According to PBEsol, Pb3LaTa3O12 (R3m) has a lattice parameter a of 5.658 angstrom, a c-axis lattice parameter of 27.02 angstrom, a ρ of 9.943 g/cc, an average nearest-neighbour interatomic distance of 2.062 angstrom, a minimum first-shell distance around Pb of 2.419 angstrom and a maximum first-shell Pb–neighbour separation r_max of 3.002 angstrom. At the PBEsol level, CdZn3S3Se (R3m, no. 160) shows a lattice parameter a of 7.854 angstrom, a c-axis lattice parameter of 9.573 angstrom, a ρ of 4.712 g/cc, an average nearest-neighbour interatomic distance of 2.371 angstrom, a minimum first-shell distance around S of 2.340 angstrom and a maximum first-shell S–neighbour separation r_max of 2.502 angstrom. At the r2SCAN level, Pd5IrGeSi2 (Amm2, no. 38) shows a lattice parameter a of 3.717 angstrom, a b-axis lattice constant of 10.87 angstrom, a c-axis lattice parameter of 6.537 angstrom, a ρ of 10.72 g/cc, an average nearest-neighbour interatomic distance of 2.430 angstrom and a minimum first-shell distance around Si of 2.314 angstrom. Experimentally, Pb2MoO5 (C2/m) has a = 14.222, b = 5.785, c = 7.326 Å (single crystal, single-crystal X-ray diffraction, on the paper's own axes) and a density of 7.1 g/cm³ (single crystal). At the r2SCAN level, Pb2MoO5 (C2/m, no. 12) shows a lattice parameter a of 14.25 angstrom, a b-axis lattice constant of 5.821 angstrom, a c-axis lattice parameter of 7.359 angstrom, a ρ of 7.008 g/cc, an average nearest-neighbour interatomic distance of 1.975 angstrom and a conventional unit cell angle β of 113.5 deg. At the r2SCAN level, Mg3Cu2O4Cl2 (I4/mmm, no. 139) (at a pressure of 3 GPa) shows a lattice parameter a of 3.728 angstrom, a c-axis lattice parameter of 19.10 angstrom, a ρ of 4.189 g/cc, an average nearest-neighbour interatomic distance of 2.126 angstrom, a minimum first-shell distance around Mg of 2.295 angstrom and a maximum first-shell Mg–neighbour separation r_max of 2.351 angstrom. At the PBE+D3(BJ) level, In3GaSe4 (P3m1, no. 156) (+2% (0001) biaxial strain) shows a lattice parameter a of 4.041 angstrom, a c-axis lattice parameter of 16.38 angstrom, a ρ of 5.234 g/cc, an average nearest-neighbour interatomic distance of 2.634 angstrom, a minimum first-shell distance around In of 2.632 angstrom and a maximum first-shell In–neighbour separation r_max of 2.795 angstrom. At the PBE+U level, GdAu2Sn4 (Pnma) shows a lattice parameter a of 19.89 angstrom, a b-axis lattice constant of 4.356 angstrom and a c-axis lattice parameter of 8.134 angstrom. According to PBEsol, double perovskite K2AgSbCl6 has a lattice parameter a of 10.46 angstrom, a ρ of 3.017 g/cc, an average nearest-neighbour interatomic distance of 2.830 angstrom, a minimum first-shell distance around K of 3.700 angstrom and a maximum first-shell K–neighbour separation r_max of 3.700 angstrom. According to PBE+U, Na3Co3TeO8 (C2/m) has a lattice parameter a of 10.65 angstrom, a b-axis lattice constant of 6.228 angstrom, a c-axis lattice parameter of 6.576 angstrom and a conventional unit cell angle β of 123.0 deg. At the PBE+U level, Gd2TlP2 (Cmc21, no. 36) shows a lattice parameter a of 3.969 angstrom, a b-axis lattice constant of 18.66 angstrom and a c-axis lattice parameter of 6.601 angstrom. According to PBEsol, ScGaAl6N8 (C2/m, no. 12) (-1.5% (100) biaxial strain) has a lattice parameter a of 9.279 angstrom, a b-axis lattice constant of 4.115 angstrom, a c-axis lattice parameter of 8.106 angstrom, a ρ of 4.636 g/cc, an average nearest-neighbour interatomic distance of 2.002 angstrom and a minimum first-shell distance around Ga of 1.961 angstrom. In the lab, CdSb (Pbca) shows a = 6.47 Å (300 K, on the paper's own axes). In the lab, unstrained CdSb (orthorhombic, Pbca) shows a density of 6.92 g/cm³. At the PBE level, CdSb (Pbca, no. 61) (-1% (010) biaxial strain) shows a lattice parameter a of 6.531 angstrom, a b-axis lattice constant of 8.484 angstrom, a c-axis lattice parameter of 8.633 angstrom, a ρ of 6.503 g/cc, an average nearest-neighbour interatomic distance of 2.850 angstrom and a minimum first-shell distance around Sb of 2.850 angstrom. According to PBEsol, Zn3GaAlO6 (R3m, no. 160) (+3% axial strain in the [0001] direction) has a lattice parameter a of 3.132 angstrom, a c-axis lattice parameter of 42.81 angstrom, a ρ of 5.324 g/cc, an average nearest-neighbour interatomic distance of 1.949 angstrom, a minimum first-shell distance around O of 1.809 angstrom and a maximum first-shell O–neighbour separation r_max of 2.073 angstrom. According to PBE, SnWO5 (I4mm, no. 107) (at a pressure of 1.5 GPa) has a lattice parameter a of 5.317 angstrom, a c-axis lattice parameter of 9.251 angstrom, a ρ of 4.858 g/cc, an average nearest-neighbour interatomic distance of 1.860 angstrom, a minimum first-shell distance around O of 1.790 angstrom and a maximum first-shell O–neighbour separation r_max of 2.009 angstrom. According to PBE+U, Cr5Tl7O12 (C2/m) has a lattice parameter a of 5.480 angstrom, a b-axis lattice constant of 9.318 angstrom, a c-axis lattice parameter of 15.34 angstrom and a conventional unit cell angle β of 96.90 deg. As measured, ZnS (F-43m) has a = 5.4 Å (sphalerite 3C, cubic cell) and a density of 4.09 g/cm³ (sphalerite). According to r2SCAN, zinc-blende ZnS (F-43m, no. 216) has a lattice parameter a of 5.390 angstrom, a ρ of 4.133 g/cc and an average nearest-neighbour interatomic distance of 2.334 angstrom.